{"formula": "K₂BiBr₆", "sg": "P2₁/c", "xc": "r²SCAN+rVV10", "heat of formation [eV/atom]": -1.22}
{"formula": "U₅O₁₃", "sg": "Pbam", "xc": "r²SCAN+U", "volume per atom [Å3/atom]": 15.5}
{"formula": "LiInSi₂O₆ clinopyroxene", "xc": "DFT-r2SCAN", "mass density [g/cm^3]": 4.03, "E_compound − E_competing phases [meV/atom]": 0, "crystal binding energy relative to isolated atoms [eV/atom]": 5.69}
{"formula": "TlAuSe2", "sg": "Pmmm", "xc": "HSEsol", "net spin moment [μB per atom]": 0.00}
{"formula": "Cr-jarosite KCr₃(SO₄)₂(OH)₆", "xc": "r²SCAN+U", "mass density [g/cm^3]": 3.12, "E_compound − E_competing phases [meV/atom]": -24}
{"formula": "Sb₂S₃", "sg": "Cm", "xc": "a learned potential, which relaxed it where DFT didn't", "MLIP-optimized volume [Å3/atom]": 25.53, "ML-potential formation energy at its own relaxed geometry [eV/atom]": -0.276, "ML-potential energy above competing phases at the potential's own optimised structure [meV/atom]": 38}
{"formula": "Ba₂AgP", "sg": "Fm-3m", "xc": "HSEsol", "calculated band gap [eV]": 0.56}
{"formula": "γ-LiIO₃", "xc": "DFT-PBE", "mass density [g/cm^3]": 3.95, "E_compound − E_competing phases [meV/atom]": 7, "crystal binding energy relative to isolated atoms [eV/atom]": 3.39, "measured": "LiIO3 (point group 6, P63): density = 4.5 g/cm³"}
{"formula": "Ba₂CaC₆O₆N₆", "sg": "R-3", "xc": "DFT-r2SCAN", "volume per atom [Å3/atom]": 12.4, "measured": "volume = 12.32 Å³/atom (153 K, diffraction)"}
{"formula": "Sr₂CrRuO₆", "sg": "R-3", "case": "element: Cr", "xc": "PBEsol+U+V", "average linear-response Hubbard U [eV]": 6.92, "average intersite interaction V with the ligands from linear-response theory [eV]": 1.54, "d-orbital contribution to the valence band maximum from PBEsol+U+V [%]": 17}
{"formula": "V3PN", "sg": "Cmcm", "xc": "DFT-PBE", "bulk modulus [GPa]": 231}
{"formula": "CsLiPt", "sg": "P4/nmm", "xc": "DFT-r2SCAN", "net spin moment [μB per atom]": 0.00}
{"formula": "OsPTe", "sg": "P2₁/c", "xc": "DFT-HSE06", "calculated minimum vertical gap between the valence and conduction bands [eV]": 1.58}
{"formula": "LuTiTaO₆", "sg": "P2₁", "xc": "DFT-PBE", "heat of formation [eV/atom]": -3.12}
{"formula": "K2MnPdF6", "sg": "P4/mmm", "xc": "r²SCAN+U", "net spin moment [μB per atom]": 0.70}
{"formula": "TlNi₃O₆", "sg": "C2/m", "xc": "r²SCAN+U", "remark": "the magnetic order is undecided", "net spin moment [μB per atom]": 0.30}